Calculated properties

PET-OMat-S (machine-learned potential) predicts that Pd<sub>2</sub>B (palladium boride) (Pnnm) has a formation energy of -0.28 eV/atom.
SCAN predicts that NaLiMnBr<sub>2</sub>Cl<sub>2</sub> (Pm) (remark: doubtful: it includes the strain energy of another functional's geometry) has a formation energy of -1.75 eV/atom.
r2SCAN meta-GGA predicts that C40 NbSi<sub>2</sub> has a formation energy of -0.54 eV/atom. In experiments on it, the formation enthalpy is -161 kJ/mol (give or take 0.017, at 298 K).
r2SCAN meta-GGA gives the W-Mo-Al compound WMo<sub>2</sub>Al<sub>8</sub> (C2/m) a formation energy of -0.32 eV/atom.
SevenNet-l3i5 (machine-learned potential) gives Cs2CeIBr5 (Cm) a formation energy of -1.80 eV/atom.
MACE-MPA-0 (machine-learned potential) predicts that AgAuIn<sub>2</sub>Te<sub>8</sub> (silver gold indium telluride) (P-1) has a formation energy of -0.13 eV/atom.
DFT (PBEsol) predicts that Mg<sub>2</sub>Pb<sub>3</sub>Se<sub>3</sub>TeS (Imm2) has a formation energy of -0.71 eV/atom.
r²SCAN+D3(BJ)-ATM predicts that TiVAl2 (I4/mmm) has a formation energy of -0.37 eV/atom.
DFT (PBEsol) predicts that BeZnSe2 (Pmn21) has a formation energy of -0.72 eV/atom.
r2SCAN meta-GGA gives CaSiN<sub>2</sub> (I-42d) a formation energy of -1.43 eV/atom.
HSE06 hybrid DFT predicts that V2CuGa (P21/m) has a formation energy of -0.16 eV/atom.
MACE-MPA-0 (machine-learned potential) predicts that Sc5ZrN6 (C2/m) has a formation energy of -1.97 eV/atom.
vdW-DF-cx gives Ba<sub>4</sub>Zn<sub>2</sub>Bi<sub>3</sub>Sb (barium zinc bismuth antimonide) (Cm) (remark: doubtful: it includes the strain energy of another functional's geometry) a formation energy of -0.81 eV/atom.
DFT (PBEsol) predicts that Sc<sub>5</sub>PBiAs<sub>3</sub> (Imm2) has a formation energy of -1.26 eV/atom.
r2SCAN meta-GGA predicts that Sc5Bi (Cmmm) has a formation energy of -0.26 eV/atom.
r2SCAN meta-GGA gives SrNiCuSi (strontium nickel copper silicide) (R3m) a formation energy of -0.41 eV/atom.
mBEEF predicts that HfZr<sub>3</sub>S<sub>6</sub>Se<sub>2</sub> (Cm) (remark: doubtful: it includes the strain energy of another functional's geometry) has a formation energy of -1.64 eV/atom.
r²SCAN+SOC gives HfCu<sub>2</sub>Si<sub>2</sub> (hafnium copper silicide) (I4/mmm) a formation energy of -0.39 eV/atom.
TM gives the Mn-Fe-Pd-Ni compound MnFePdNi (P3m1) (remark: doubtful: it includes the strain energy of another functional's geometry) a formation energy of 0.11 eV/atom.
HSE06 hybrid DFT predicts that Ca4FeNi2C5 (C2/m) (remark: not the ground state; doubtful: the cell isn't fully relaxed) has a formation energy of -0.16 eV/atom.
PET-MAD-S 1.6 (machine-learned potential) predicts that the Ta-Cu-Pd compound Ta<sub>6</sub>Cu<sub>3</sub>Pd (Amm2) has a formation energy of -0.06 eV/atom.
HSE06 hybrid DFT gives Sc4SnSe2S (Imma) a formation energy of -1.51 eV/atom.
MACE-MPA-0 (machine-learned potential) gives Hf<sub>2</sub>W<sub>2</sub>C<sub>3</sub>Si (P6<sub>3</sub>/mmc) a formation energy of -0.38 eV/atom.
PET-MAD-S 1.6 (machine-learned potential) gives BaSrAu2Sn2 (Imm2) a formation energy of -0.78 eV/atom.
PET-OMat-S (machine-learned potential) gives Pb<sub>4</sub>SnSeTe<sub>4</sub> (R-3m) a formation energy of -0.42 eV/atom.
DFT-LDA predicts that Sb<sub>6</sub>S<sub>4</sub>Se<sub>2</sub>Te<sub>3</sub> (Cm) (remark: doubtful: it includes the strain energy of another functional's geometry) has a formation energy of -0.24 eV/atom.
rev-vdW-DF2 gives TiSn<sub>2</sub>S<sub>2</sub>Te<sub>2</sub>Se<sub>2</sub> (C2/m) a formation energy of -0.51 eV/atom.
vdW-DF2 predicts that the Ba-La-Co compound BaLa<sub>2</sub>Co (R-3m) (remark: doubtful: it includes the strain energy of another functional's geometry) has a formation energy of -0.13 eV/atom.
r2SCAN meta-GGA gives ZrSe2 (Fd-3m) a formation energy of -1.57 eV/atom.
MACE-MPA-0 (machine-learned potential) gives BeZn7Te8 (Amm2) a formation energy of -0.48 eV/atom.
HSE06 hybrid DFT predicts that the Pd-Au-In compound PdAu<sub>4</sub>In (C2/m) (remark: doubtful: it includes the strain energy of another functional's geometry) has a formation energy of -0.22 eV/atom.
r²SCAN-L predicts that YSc<sub>2</sub>Sb<sub>3</sub> (yttrium scandium antimonide) (I4/mmm) (remark: doubtful: it includes the strain energy of another functional's geometry) has a formation energy of -1.12 eV/atom.